According to PBE, Sc2LaAlO6 (R3) has a directional harmonic mean hole mass ⟨1/mh*⟩⁻¹ of 2.194 m₀, a Hill-averaged shear modulus GH of 63.95 GPa, a Young's modulus (Voigt–Reuss–Hill average) of 168.5 GPa, a single-crystal elastic constant C11 of 271.9 GPa and a single-crystal elastic constant C12 of 125.7 GPa. At the PBEsol level, InGa3P4 (R3m) (+1.5% biaxial strain in the (0001) plane) shows a directional harmonic mean hole mass ⟨1/mh*⟩⁻¹ of 0.200 m₀, an E_strain of 4.816 meV atom⁻¹ and a mean in-plane stress σ∥ (positive = tensile) of 2.450 GPa. At the LDA level, monoclinic HgZn5Te6 (Cm, No. 8) ((100)-plane biaxial strain: -3%) shows a directional harmonic mean hole mass ⟨1/mh*⟩⁻¹ of 0.159 m₀. At the r2SCAN+rVV10 level, tetragonal BaSrZr2O6 (P4/mmm, No. 123) ([100], [001] shear strain component = +3.6%) (remark: doubtful) shows a directional harmonic mean hole mass ⟨1/mh*⟩⁻¹ of 1.288 m₀. At the GLLB-SC level, trigonal PbZnSSe (P3m1, No. 156) shows a directional harmonic mean hole mass ⟨1/mh*⟩⁻¹ of 0.839 m₀. According to r2SCAN+D3(BJ)-ATM, Ca3BAsO3 (P63/mmc) has a directional harmonic mean hole mass ⟨1/mh*⟩⁻¹ of 0.814 m₀. At the PBE level, rhombohedral CdZnSn2O6 (R3, No. 146) ([0001], [11-20] shear strain component = +3.6%) (remark: doubtful) shows a directional harmonic mean hole mass ⟨1/mh*⟩⁻¹ of 2.443 m₀. According to PBEsol, monoclinic SnSi2O6 (C2, No. 5) (remark: doubtful) has a directional harmonic mean hole mass ⟨1/mh*⟩⁻¹ of 3.040 m₀. At the PBEsol level, In2Ga3AlP6 (Cm) shows a directional harmonic mean hole mass ⟨1/mh*⟩⁻¹ of 0.256 m₀. According to PBEsol, wurtzite zinc sulfide (P63mc, No. 186) (-1.2% [11-20] uniaxial strain) has a directional harmonic mean hole mass ⟨1/mh*⟩⁻¹ of 0.427 m₀, an E_strain of 0.884 meV atom⁻¹ and a uniaxial tensile stress (negative in compression) of -1.140 GPa. In experiments on unstrained ZnS (P63mc), the hole mass is 1.4 m_e (along c, top). According to PBE, trigonal In5GaP6 (P3m1, No. 156) has a directional harmonic mean hole mass ⟨1/mh*⟩⁻¹ of 0.123 m₀. At the LDA level, MoSSe (P-6m2) (-1.5% uniaxial strain along [11-20]) shows a directional harmonic mean hole mass ⟨1/mh*⟩⁻¹ of 0.839 m₀, an E_strain of 2.800 meV atom⁻¹ and a uniaxial tensile stress (negative in compression) of -3.271 GPa. At the PBEsol level, orthorhombic Ga3Al2P5 (Imm2, No. 44) shows a directional harmonic mean hole mass ⟨1/mh*⟩⁻¹ of 0.263 m₀. At the LDA level, tetragonal SrZnHf2O6 (P4/mmm, No. 123) (remark: doubtful) shows a directional harmonic mean hole mass ⟨1/mh*⟩⁻¹ of 1.477 m₀. According to GFN1-xTB (tight binding), orthorhombic SnSi4C5 (Imm2, No. 44) ((001)-plane biaxial strain: +0.5%) (remark: doubtful) has a directional harmonic mean hole mass ⟨1/mh*⟩⁻¹ of 0.822 m₀. At the r2SCAN level, tetragonal Li2BaTa2O7 (I4/mmm, No. 139) (-0.75% [110] uniaxial strain) (remark: doubtful) shows a directional harmonic mean hole mass ⟨1/mh*⟩⁻¹ of 1.424 m₀. At the mBJ level, orthorhombic CdHg2Zn2S5 (Imm2, No. 44) (+1.5% (010) biaxial strain, out-of-plane dimension fixed) shows a directional harmonic mean hole mass ⟨1/mh*⟩⁻¹ of 0.537 m₀. According to PBEsol, rhombohedral Al5Sb4Bi (R3m, No. 160) has a directional harmonic mean hole mass ⟨1/mh*⟩⁻¹ of 0.135 m₀. At the PBE level, cubic rubidium hexabromostannate ((110)-plane biaxial strain: -0.5%) (remark: doubtful) shows a directional harmonic mean hole mass ⟨1/mh*⟩⁻¹ of 1.308 m₀. According to RPBE, orthorhombic Ta2O5 (tantalum pentoxide) (Pmm2, No. 25) ((001)-plane biaxial strain: +2%) has a directional harmonic mean hole mass ⟨1/mh*⟩⁻¹ of 1.888 m₀. At the rev-vdW-DF2 level, Ge5SiN8 (I-4) (remark: doubtful) shows a directional harmonic mean hole mass ⟨1/mh*⟩⁻¹ of 1.463 m₀. According to optB88-vdW, monoclinic CaHfTa2O8 (P2, No. 3) (-2.4% [001] uniaxial strain) (remark: doubtful) has a directional harmonic mean hole mass ⟨1/mh*⟩⁻¹ of 2.916 m₀. At the PBEsol level, Ba2HfPbO6 (P4/mmm) (remark: doubtful) shows a directional harmonic mean hole mass ⟨1/mh*⟩⁻¹ of 0.828 m₀. According to PBE, InGa5Al2P8 (Cm) has a directional harmonic mean hole mass ⟨1/mh*⟩⁻¹ of 0.295 m₀.